Task: estimate the DFT (LDA) result for Y2AuO2 (yttrium gold oxide) (space group I4/mmm) (remark: without LO-TO splitting).
Answer: maximum zone-center phonon frequency (no LO-TO splitting) 567 1/cm

Q: What does DFT (r2SCAN) give for YMnAl2 (space group Cmcm) (remark: without LO-TO splitting)?
A: The maximum zone-center phonon frequency (no LO-TO splitting) is 360 1/cm.

Task: estimate the DFT (r2SCAN) result for PtRhB2 (platinum rhodium boride) (space group I-4m2) (3 GPa) (remark: without LO-TO splitting).
Answer: maximum zone-center phonon frequency (no LO-TO splitting) 828 1/cm

Task: estimate the PET-OMat-S (machine-learned potential) result for PtTe2 (space group P-3m1) (+1% uniaxial strain along [11-20], other dimensions held) (remark: without LO-TO splitting).
Answer: maximum zone-center phonon frequency (no LO-TO splitting) 169 1/cm

Task: estimate the MACE-MPA-0 (machine-learned potential) result for Pb6CdSTe6 (space group R3m) (-1.5% biaxial strain in the (0001) plane) (remark: without LO-TO splitting).
Answer: maximum zone-center phonon frequency (no LO-TO splitting) 210 1/cm

Q: What does hybrid DFT (HSE06) give for TiWCAs (space group P6_3mc) (remark: without LO-TO splitting)?
A: The maximum zone-center phonon frequency (no LO-TO splitting) is 661 1/cm.

Q: What does DFT-PBEsol give for CsAg2CeCl6 (cesium silver cerium chloride) (space group R3) (lattice parameters set to CsNa2CeCl6 values) (remark: without LO-TO splitting)?
A: The maximum zone-center phonon frequency (no LO-TO splitting) is 243 1/cm.

Task: estimate the DFT-PBEsol result for KI2 (potassium iodide) (space group R-3m) (remark: without LO-TO splitting).
Answer: maximum zone-center phonon frequency (no LO-TO splitting) 161 1/cm

Task: estimate the DFT-PBEsol result for the Ir-Ga-Al compound Ir3Ga2Al (space group P4/mmm) (+1.5% biaxial strain parallel to (001)) (remark: without LO-TO splitting).
Answer: maximum zone-center phonon frequency (no LO-TO splitting) 354 1/cm

Q: What does MACE-MPA-0 (machine-learned potential) give for RhCoP (space group F-43m) (remark: without LO-TO splitting)?
A: The maximum zone-center phonon frequency (no LO-TO splitting) is 353 1/cm.

Task: estimate the PET-MAD-S 1.6 (machine-learned potential) result for C15 TaV2 (-1.6% biaxial strain parallel to (111)) (remark: without LO-TO splitting).
Answer: maximum zone-center phonon frequency (no LO-TO splitting) 339 1/cm

Task: estimate the PET-MAD-S 1.6 (machine-learned potential) result for CaF2-type PtAl2 (shear strain of +3.38% between the [001] and [110] directions) (remark: without LO-TO splitting).
Answer: maximum zone-center phonon frequency (no LO-TO splitting) 287 1/cm

Task: estimate the rVV10 result for SiS2 (space group Ibam) (6 GPa) (remark: without LO-TO splitting).
Answer: maximum zone-center phonon frequency (no LO-TO splitting) 616 1/cm
In experiments on SiS2 (bulk chain structure of edge-sharing tetrahedra, Ibam) at ambient pressure, the highest zone-centre phonon is 630 cm⁻¹ (Raman).

Q: What does rVV10 give for InSbTe3 (space group Cmc2_1) (remark: without LO-TO splitting)?
A: The maximum zone-center phonon frequency (no LO-TO splitting) is 163 1/cm.

Q: What does DFT (LDA) give for CaInCl3 (calcium indium chloride) (space group Cmcm) (remark: without LO-TO splitting)?
A: The maximum zone-center phonon frequency (no LO-TO splitting) is 280 1/cm.

Task: estimate the DFT-PBEsol result for the La-In compound La7In (space group Fm-3m) (remark: without LO-TO splitting).
Answer: maximum zone-center phonon frequency (no LO-TO splitting) 102 1/cm

Task: estimate the HSEsol result for the La-Au-Sn compound LaAu2Sn2 (space group I4/mmm) (remark: without LO-TO splitting).
Answer: maximum zone-center phonon frequency (no LO-TO splitting) 206 1/cm

Task: estimate the DFT-PBEsol result for LaAuGe2 (lanthanum gold germanide) (space group R-3m) (remark: without LO-TO splitting).
Answer: maximum zone-center phonon frequency (no LO-TO splitting) 187 1/cm

Task: estimate the DFT (r2SCAN) result for Ba2Ag2CoO2Se2 (space group I4/mmm) (remark: doubtful: it relaxed to a cell whose proportions differ from the given one's by over 8%; without LO-TO splitting).
Answer: maximum zone-center phonon frequency (no LO-TO splitting) 377 1/cm

Q: What does DFT (r2SCAN) give for ordered Mg0.125Zn0.875S0.125Se0.875 (space group P3m1) (remark: without LO-TO splitting)?
A: The maximum zone-center phonon frequency (no LO-TO splitting) is 340 1/cm.

Task: estimate the DFT (r2SCAN) result for ordered Ga0.2Al0.8P (space group I-4) (+1.6% biaxial strain parallel to (001)) (remark: without LO-TO splitting).
Answer: maximum zone-center phonon frequency (no LO-TO splitting) 434 1/cm

Task: estimate the HSE12s result for the Ag-Zn compound Ag2Zn (space group I4/mmm) (under biaxial strain of +2.4% in the (100) plane, other dimensions fixed) (remark: without LO-TO splitting).
Answer: maximum zone-center phonon frequency (no LO-TO splitting) 137 1/cm

Q: What does DFT (r2SCAN) give for B3PAsSb (space group P3m1) (remark: without LO-TO splitting)?
A: The maximum zone-center phonon frequency (no LO-TO splitting) is 780 1/cm.

Q: What does DFT (r2SCAN) give for ordered Ge0.25Si0.75 (space group C2/m) (remark: without LO-TO splitting)?
A: The maximum zone-center phonon frequency (no LO-TO splitting) is 507 1/cm.
Measurements on Ge0.25Si0.75 (diamond-type random alloy, Fd-3m) find a highest zone-centre phonon of 502 cm⁻¹ (film, 300 K, Raman scattering).